DFT results

Cl substituting for Te (next to 3 Bi and 3 Sb) in BiSb3Te3 (C2/m) (1 in 18) was studied in MS-B86bl (remark: doubtful: it includes the strain energy of another functional's geometry), where its substitutional energy equals -0.1 eV.

a SrPd2Si2(100) slab (I4/mmm) (6.4 Å thick) was studied in r²SCAN, where its surface energy equals 1.1 J m⁻².

Within r²SCAN, La2Pd3AgP4 (P-4m2) is found to have a cell parameter a of 4.366 Å and a unit-cell parameter c of 9.694 Å.

A (100) slab of Zr2Ge (approximately 10 Å thick) was studied in AM05, where its mean density of states in a window of roughly ±0.2 eV centred on EF equals 1.077 states/eV per atom.

Within r2SCAN+D3(BJ), a tetragonal YNbO4(001) slab (5.4 Å thick) is found to have a surface energy of 1.2 J m⁻².

a Rh3Zn2Al(010) slab (Cmmm) (6.3 Å thick) was studied in r²SCAN, where its computed bandgap energy equals 0.0 eV.

Within r²SCAN, InGa3PAs3 (P1) is found to have an average volume per atom of 23 Å³/atom.

A neutral In vacancy (10-fold site) in NiIn5 (I4/mcm) (24-atom cell, In-rich) was studied in r²SCAN (remark: doubtful), where its formation enthalpy equals 0.5 eV.

A (100) slab of Hf2IrCo2 (approximately 10 Å thick, indexed in the unit cell of the ordered structure) was studied in PBEsol, where its mean density of states in a window of roughly ±0.2 eV centred on EF equals 1.033 states/eV per atom, its spin polarisation of the electronic states near the Fermi level equals -28.43 % and its largest local spin magnetic moment μ_spin equals 1.359 Bohr magnetons.

Within HSE06, a free-standing 2D crystal of CrOCl is found to have an ionization potential (IP) of 7.7 eV.

K3Au3As2 (R-3m) was studied in sX-LDA, where its computed bandgap energy equals 1.5 eV.

CrSeBr (P3m1) was studied in DD-RSH-CAM, where its computed largest spacing between adjacent energy levels near the Fermi level equals 2.339 eV, its computed energy gap between occupied and unoccupied states equals 2.339 eV and its largest local spin magnetic moment μ_spin equals 3.338 Bohr magnetons.

an IrB(100) slab (Cmcm) (10.1 Å thick) was studied in PBEsol, where its workfunction equals 5.1 eV.

Hg2B23P10As10Sb5 (P1) (close pair) was studied in SOGGA (remark: doubtful: it includes the strain energy of another functional's geometry), where its pair binding energy (negative = bound) equals -1.718 eV.

V(Se)[0] in SrLaTeSe (R3m) (28-atom host supercell) was studied in PBEsol, where its mean density of states in a window of roughly ±0.4 eV centred on EF equals 0.519 states/eV per atom.

Ti3Zn2N (P4132) was studied in PET-MAD-S 1.6 (machine-learned potential), where its longitudinal wave velocity of the polycrystalline aggregate equals 6.900 km s⁻¹, its S-wave velocity of the polycrystalline material equals 4.067 km s⁻¹ and its elastic Debye temperature θD equals 569.0 K.

V(Cu)[0] in NiCuSn2 (Pmma) (32-atom host supercell) was studied in r²SCAN, where its avg. 1NN radial relaxation around the defect (+ outward, − inward) equals -0.034 Å and its largest atomic shift in the host crystal equals 0.229 Å.

Within r²SCAN, a Sn2HgS3(100) slab (I4/mmm) (7.9 Å thick) is found to have a surface energy of 0.0 J m⁻².

The (10-10) surface of VCu2 (P6/mmm) (14.3 Å film) was studied in r2SCAN+rVV10 (remark: doubtful: it includes the strain energy of another functional's geometry), where its surface energy equals 2.9 J m⁻².

a MgRh2Al(110) slab (P4/mmm) (8.5 Å thick) was studied in r²SCAN, where its computed bandgap energy equals 0.0 eV.

A (110) slab of TiTaWAl (~12 Å thick, outermost Al replaced by Ga) was studied in HSE06, where its computed bandgap energy equals 0.0 eV.

Measurements on ZnTe (P63mc) find a band gap of 2.3 eV (nanostructure, micro-photoluminescence of single nanowires at room temperature). Ni(Zn) in wurtzite ZnTe (P63mc) (1 of 18 replaced) was studied in DSH (remark: doubtful), where its computed largest spacing between adjacent energy levels near the Fermi level equals 2.468 eV and its computed energy gap between occupied and unoccupied states equals 2.468 eV.

Within r2SCAN+SOC, the (010) surface of Mg3LaY2Ir3 (Amm2) (18.8 Å film) is found to have a workfunction of 3.0 eV.

Within r²SCAN, Ge(Au)[0] (4-fold site) in Ba2Au3Ga4Ge (P-4m2) (30-atom host supercell) is found to have a mean density of states in a window of roughly ±0.4 eV centred on EF of 0.435 states/eV per atom.

Within HSE06, a neutral Y vacancy (site 1 of 3) in Y5Sc3As8 (R-3m) (32-atom cell, from the pure elements) (remark: doubtful: it includes the strain energy of another functional's geometry) is found to have a formation enthalpy of 7.2 eV.

V(Bi)[0] in Sc10Ga3Bi3 (P-62m) (32-atom host supercell) was studied in r2SCAN+rVV10, where its mean density of states in a window of roughly ±0.4 eV centred on EF equals 0.776 states/eV per atom.

Within r²SCAN, an YCu4Zn2(100) slab (I4/mmm) (12.7 Å thick) is found to have a workfunction of 4.1 eV.

Within r²SCAN, Ga(V)[0] (site 2 of 2) in V3GaN (Cmcm) (30-atom host supercell) is found to have a mean density of states in a window of roughly ±0.4 eV centred on EF of 0.667 states/eV per atom.

Within r2SCAN+rVV10, V(Br)[0] (site 1 of 2) in Rb4AuBr3 (Cmmm) (32-atom host supercell) is found to have a computed largest spacing between adjacent energy levels near the Fermi level of 2.814 eV and a computed energy gap between occupied and unoccupied states of 0.283 eV.

Within PBEsol, ScCo2Al (Pm-3m) is found to have an ω_max(Γ) of the simulation cell of 371.0 cm-1, a Poisson's ratio from the Hill-averaged bulk and shear moduli of 0.273, a longitudinal wave velocity of the polycrystalline aggregate of 6.645 km s⁻¹, a S-wave velocity of the polycrystalline material of 3.716 km s⁻¹ and an elastic Debye temperature θD of 525.6 K.

Within r2SCANh, ScAl2In3N6 (P31m) is found to have a computed bandgap energy of 2.4 eV.

Within HSE06, V(Ca)[0] (site 1 of 2) in Ca3CrN3 (Cmcm) (28-atom host supercell) is found to have a mean density of states in a window of roughly ±0.4 eV centred on EF of 0.003 states/eV per atom and a total spin moment ms of the cell of 2 Bohr magnetons.